{"compound": "Pd5Th3", "space_group": "P-62m, hexagonal", "lab value": "volume = 21.57 Å³/atom (diffraction)", "method": "r2SCAN", "V/N [Å³/atom]": 21.9}